## CSScY in R3m
HSE results
volume: 17.0 Å³/atom

## ReSe3TeW in Pmn21
r2SCAN+rVV10 results
volume: 21.9 Å³/atom

## KBr3 in R-3m
DFT-LDA results
volume: 42.4 Å³/atom

## intermetallic AgCu2Bi in Pmmn
WC results
volume: 17.6 Å³/atom

## intermetallic SrMgCu2Hg2 in P-3m1
DFT-LDA results
volume: 20.3 Å³/atom

## Ga7NP6 in I-4m2
GFN1-xTB (tight binding) results
volume: 21.0 Å³/atom

## CaZnSi in C2/m
HSE results
volume: 20.0 Å³/atom

## rock-salt TaC in Fm-3m, -1% biaxial strain in the (110) plane
r²SCAN results
volume: 11.0 Å³/atom
experiment: unstrained TaC (Fm-3m): volume = 11.04 Å³/atom (diffraction)

## intermetallic RhNiZn2 in I4/mmm
SOGGA results
volume: 12.3 Å³/atom

## Al2As2In2PSb in Pm
r²SCAN results
volume: 26.3 Å³/atom

## ZrVW in Imma
PET-OMAD-S (machine-learned potential) results
volume: 17.0 Å³/atom

## MgRuPdIn in F-43m
PET-OMAD-S (machine-learned potential) results
volume: 15.8 Å³/atom

## intermetallic Zr2Au4ZnAl in P-3m1
PET-OMat-S (machine-learned potential) results
volume: 18.8 Å³/atom

## Y2Ge2O7 in C2/m, +1% biaxial strain in the (001) plane
CHGNet 0.3.0+D3(BJ) (machine-learned potential) results
volume: 14.4 Å³/atom
experiment: unstrained Y2Ge2O7 (P41212): volume = 13.02 Å³/atom (diffraction)

## gallium orthoniobate (GaNbO4) in C2/m, (001) biaxial strain, ε = -1.5%
PET-MAD-S 1.6 (machine-learned potential) results
volume: 12.2 Å³/atom
experiment: unstrained GaNbO4 (C2): volume = 12.59 Å³/atom (diffraction)

## intermetallic TaNi3 in Pm-3m
HSE12 results
volume: 12.0 Å³/atom
experiment: TaNi3 (Pmmn): volume = 12.34 Å³/atom (diffraction)